compound	space group	case	theory	remark	result	experimental value
LaPdSi	P-6m2	+1.2% uniaxial strain along [1-100]	r2SCAN	-	avg. transverse strain εT -0.472 %	-
monoclinic SrTiF5	C2/c	at 1.5 GPa	PBEsol	-	lowest optical phonon frequency at Γ (imaginary shown as negative) 23.85 cm-1	-
monoclinic Mg4PtAu3Ga2	C2	-	PET-OMat-S (machine-learned potential)	-	transverse wave speed cT in a polycrystalline solid 1.800 km/s; Debye temperature from elastic constants 225.3 K	-
tetragonal YRhAl5	P4/mmm	-	HSE06	doubtful: it includes the strain energy of another functional's geometry	E_f -0.74 eV atom⁻¹	-
orthorhombic BaO3	Aea2	at 7.5 GPa	optB88-vdW	-	lowest optical phonon frequency at Γ (imaginary shown as negative) -49.25 cm-1	-
wolframite-type gallium tantalate	-	-	PBEsol	-	lowest optical phonon frequency at Γ (imaginary shown as negative) 113.3 cm-1; mean high-frequency relative permittivity 5.076; isotropic average of the lattice thermal conductivity tensor at 300 K 8.948 W m⁻¹ K⁻¹; Tr(κL)/3 at 300 K with zero isotopic mass variance 8.968 W m⁻¹ K⁻¹; orientationally averaged refractive index in the long-wavelength limit 2.253	-
tetragonal Ni6GeAs	P4/mmm	lattice parameters set to Ni6SnAs values	PBEsol	-	D(E) averaged from about 0.2 eV below to about 0.2 eV above EF 0.686 states/eV per atom	-
tetragonal AgHg2InSe4	I-42m	ε_biax = -3% in the (001) plane	HSE06	-	calculated lowest direct bandgap 0.365 eV; strain energy Es 8.569 meV/atom; mean in-plane stress (negative in compression) -1.557 GPa	-
cubic GaNbF6	Fm-3m	-	vdW-DF	-	directionally averaged hole effective mass (harmonic mean) 0.955 mₑ	-
MnFeNiGa	F-43m	at 2.5 GPa	HSE06	doubtful: the run may have ended in a false, metastable or unconverged electronic or spin state	magnetization M 1.75 μB/atom	MnFeNiGa (F-43m) at ambient pressure: saturation moment per atom = 0.8625 μB (5 K, SQUID magnetometry)
triclinic NaSr2InI2Br4	P1	-	HSE06	-	volume 40.1 Å3/atom	-
S	Cmcm	at 4 GPa	HSE06+D3	-	calculated bandgap energy 1.51 eV	S (orthorhombic, Fddd) at ambient pressure: band gap = 2.6 eV
trigonal ScAl2N3	P3m1	at 16 GPa	HSE12	-	calculated bandgap energy 4.56 eV	-
rhombohedral bismuth selenide	-	-	sX-LDA	-	calculated lowest direct bandgap 0.628 eV	band gap = 0.27 eV (tetradymite, 298 K)
rhombohedral PbGeSi6	R3m	-	AM05	-	volume 22.7 Å3/atom	-
Au2Al	P-62m	-	PET-OMAD-S (machine-learned potential)	doubtful: it relaxed to a cell whose proportions differ from the given one's by over 8%	volume 16.2 Å3/atom	-
AgCuCo2O4	P-6m2	-	PBEsol	without LO-TO splitting	highest-frequency Γ mode without LO–TO splitting 703 cm-1	-
orthorhombic MgPt5	Cmmm	uniaxial strain ε = +1.5% along [100]	PET-OMAD-S (machine-learned potential)	-	lowest optical phonon frequency at Γ (imaginary shown as negative) 87.44 cm-1	-
MgSnO2	I4mm	+0.5% biaxial strain in the (100) plane	B3LYP	-	calculated lowest direct bandgap 3.568 eV	-
trigonal ZrSnS2Te2	P3m1	uniaxial strain ε = -0.75% along [11-20]	HSE06+D3(BJ)	-	calculated bandgap energy 0.00 eV	-
monoclinic TaVC	Cm	-	SCAN+rVV10	-	E_f -0.54 eV atom⁻¹	-
rhombohedral CaAg4P2	R-3m	-	r2SCAN+SOC	-	D(E) averaged from about 0.2 eV below to about 0.2 eV above EF 0.079 states/eV per atom	-
SrTiO3	R-3c	-	WC	-	volume 11.9 Å3/atom	SrTiO3 (Pm-3m): volume = 11.91 Å³/atom (diffraction)
monoclinic HfPt3S3Se5	Pm	-	rVV10	without LO-TO splitting	highest-frequency Γ mode without LO–TO splitting 332 cm-1	-
tetragonal Y2IrIn	P4/mmm	-	PBEsol	-	volume 22.7 Å3/atom	-
tetragonal BeCu2SiS4	I-42m	ε_biax = +3% in the (100) plane	EV93	-	mean high-frequency relative permittivity 6.688; orientationally averaged refractive index in the long-wavelength limit 2.586	-
monoclinic Sr2Ni2Ru2Si3Ge	C2	-	PBEsol	-	compression modulus 94 GPa	-
MgCoGe	P4/nmm	-0.75% biaxial strain in the (001) plane	r2SCAN+rVV10	-	D(E) averaged from about 0.2 eV below to about 0.2 eV above EF 0.440 states/eV per atom; strain energy Es 1.011 meV/atom; mean in-plane stress (negative in compression) -1.674 GPa	-
orthorhombic Ga3AlBi3N	Pmm2	-	PBEsol	-	D(E) averaged from about 0.2 eV below to about 0.2 eV above EF 0.324 states/eV per atom	-
triclinic In2AlGaSe6	P1	at 6 GPa	PET-OMAD-S+D3(BJ) (machine-learned potential)	-	volume 22.1 Å3/atom	-
orthorhombic ordered Mg0.75Zn0.25O	Pmm2	ε_biax = +1.5% in the (001) plane	PET-OMat-S (machine-learned potential)	-	isotropic average of the lattice thermal conductivity tensor at 300 K 17.89 W m⁻¹ K⁻¹; Tr(κL)/3 at 300 K with zero isotopic mass variance 18.39 W m⁻¹ K⁻¹	-
triclinic CsK3H4O4	P1	-	r2SCAN+D3(BJ)	-	mean high-frequency relative permittivity 2.475; orientationally averaged refractive index in the long-wavelength limit 1.573	-